First-principles data

When vacancy-ordered double perovskite Rb2HfCl6 (Fm-3m) is calculated with r2SCAN+rVV10, the average volume per atom is 28.0 Å³/atom.

Experimentally, RhSb (Pnma) has a volume of 18.23 Å³/atom (diffraction). When RhSb (rhodium antimonide) (#62) is calculated with DFT (r2SCAN), the average volume per atom is 18.6 Å³/atom.

In the lab, RhBi (P63/mmc) shows a volume of 20.55 Å³/atom (diffraction). When NiAs-type RhBi is calculated with DFT (r2SCAN), the average volume per atom is 21.0 Å³/atom.

When Ag2SiS3 (#36) is calculated with hybrid DFT (HSE06), the average volume per atom is 21.7 Å³/atom.